Simulation summary

Sr2ScSbO6 in I4/m by HSE → calculated electronic band gap 5.7 eV
Cs2BaP4O12 in I-4 by r²SCAN → calculated electronic band gap 6.4 eV
Sr2GeS4 in Pnma by HSE → calculated electronic band gap 3.7 eV
FeSi in Pm-3m by HSE → calculated electronic band gap 0.0 eV [measured: FeSi (B20 cubic chiral, P213): band gap 0.06 eV (single crystal, electrical resistivity)]